[r²SCAN] ScAu2FeO4 (P-3m1) (remark: not the ground state): magnetization M = 0.6 μB per atom
[PET-OMat-S (machine-learned potential)] GeVCSn (P3m1) (remark: not the ground state): formation energy per atom = 0.6 eV atom⁻¹
[PBE+D3(BJ)] selenium (P3_121), (0001) plane strained biaxially by +3%: perpendicular strain ε⊥ along the (0001) normal = -1.525 %
[SevenNet-0 (machine-learned potential)] WSSe, sheet, biaxially strained in plane by +2%: strain energy = 10.78 meV/atom, avg. in-plane σ2D (tension > 0) = 2.706 N/m
[PBEsol] hafnium monosilicide (Cmmm): cell volume per atom = 17 Å³ per atom; vs measured: HfSi (Pnma): volume 16.97 Å³/atom (diffraction)
[PBE] SnGe5Se2Te4 (Cm): cell volume per atom = 27 Å³ per atom
[PBE] Ba2H6CoO6 (P2_1/c), (010) plane strained biaxially by +1.2%: a-axis lattice constant = 6.046 Å, cell length b = 6.434 Å, c-axis lattice parameter = 10.42 Å, density = 4.318 g/cc, mean nearest-neighbour distance = 1.275 Å, minimum first-shell coordination distance d_min of Co = 2.021 Å; vs measured: Ba2H6CoO6 (P21/c): a = 6.085 Å (298 K, diffraction, on the paper's own axes)
[PBE+D3(BJ)] ScB7N8 (Cm): cell volume per atom = 9 Å³ per atom
[rVV10] SnSc2Te4 (R-3m), lattice parameters set to GeSc2Te4 values: G_Hill = 22.23 GPa, aggregate Young's modulus Y (VRH) = 57.35 GPa, C11 = 77.77 GPa, C12 = 27.34 GPa, C13 = 31.57 GPa
[PBEsol] InGaZnO4 (R3m), +1.2% biaxial strain in the (0001) plane (remark: without LO-TO splitting): maximum zone-center phonon frequency (no LO-TO splitting) = 624 cm-1
[PET-OMat-S (machine-learned potential)] TiCoSi (P-62m), +1.5% axial strain along [0001] at fixed cross-section: strain energy = 2.258 meV/atom, uniaxial stress (+ tensile, − compressive) = 3.714 GPa
[PBEsol] FeCo2Ni4 (R-3m): magnetization M = 1.2 μB per atom
[PBE+D3] zinc metastannate (R32) (remark: doubtful: it includes the strain energy of another functional's geometry): formation energy per atom = -1.5 eV atom⁻¹
[LDA] BaSn2O3 (P4/nmm): min. optical phonon freq. at Γ (imag. as negative) = 18.62 cm-1
[LDA (VWN)] rhombohedral Sb (R-3m), at 1 GPa (remark: doubtful: the k-mesh, or the interpolation on it, may be too coarse): density of states within about 0.2 eV of the Fermi energy = 0.077 states/eV per atom
[PBE] Sc2Cr17C2 (C2/m): formation energy per atom = 0.1 eV atom⁻¹
[PBE] WZ gallium arsenide: mean nearest-neighbour distance = 2.487 Å, a-axis lattice constant = 4.053 Å, c-axis lattice parameter = 6.679 Å, ⟨dNN⟩ (As site, 4-fold coordination) = 2.490 Å; vs measured: a = 3.989, c = 6.564 Å (powder)
[PBE] Ti3GaN4 (Pm-3m): density of states within about 0.2 eV of the Fermi energy = 0.444 states/eV per atom, G_Hill = 122.9 GPa, aggregate Young's modulus Y (VRH) = 316.1 GPa, C11 = 435.0 GPa, C12 = 151.8 GPa, C44 = 111.8 GPa
[r²SCAN] PbH2 (Fm-3m): cell volume per atom = 15 Å³ per atom
[GW (G₀W₀@PBEsol)] HfO2 (Pca21), +3% biaxial strain in the (001) plane: computed min. direct gap = 6.321 eV; vs measured: unstrained HfO2 (phase not stated): smallest direct gap 5.9 eV
[PBE+D3] GaAlSb2 (P-4m2): cell volume per atom = 29 Å³ per atom
[PBE] PZT 50/50 (Pmm2): min. optical phonon freq. at Γ (imag. as negative) = 45.03 cm-1
[HSE06] rubidium telluride (P6_3/mmc), at p = 1.5 GPa: computed min. direct gap = 2.750 eV
[PET-MAD-S 1.6 (machine-learned potential)] Ta5TiC6 (Pmmm): bulk modulus B = 253 GPa
[SevenNet-l3i5 (machine-learned potential)] hexagonal MnNiGe (P63/mmc), -2% biaxial strain in the (0001) plane: strain energy = 12.16 meV/atom, average in-plane stress (tensile positive) = -8.133 GPa
[PBE0@PBE] GaAlTe2, sheet, biaxially strained in plane by -0.8% (remark: doubtful): E_vac − E_VBM = 6.2 eV
[r2SCAN+D3(BJ)] AlB7N8 (Fmm2), at p = 1 GPa: computed min. direct gap = 4.287 eV
[PBEsol] InGa2PAs2 (Imm2), (001) plane strained biaxially by -1%: orientationally averaged effective hole mass (harmonic average) = 0.067 mₑ, strain energy = 1.655 meV/atom, average in-plane stress (tensile positive) = -1.080 GPa
[PBE+D3(BJ)] monoclinic indium monoselenide (C2/m), ε_[010] = +1.5%, uniaxial: maximum distance from Se to its first-shell neighbors = 2.735 Å, avg. transverse strain εT = -0.613 %
[PBE] PbSrRu2O6 (Imm2), lattice parameters set to BaSrRu2O6 values: magnetization M = 0.4 μB per atom
[PBE] GaIn2BN4 (Pm): density = 6.150 g/cc, mean nearest-neighbour distance = 1.815 Å, a-axis lattice constant = 5.348 Å, cell length b = 3.317 Å, c-axis lattice parameter = 5.575 Å, lattice angle β of the conventional cell = 91.28 degrees
[PBE0] Mg2ScNbO6 (P4/mmm): computed min. direct gap = 3.803 eV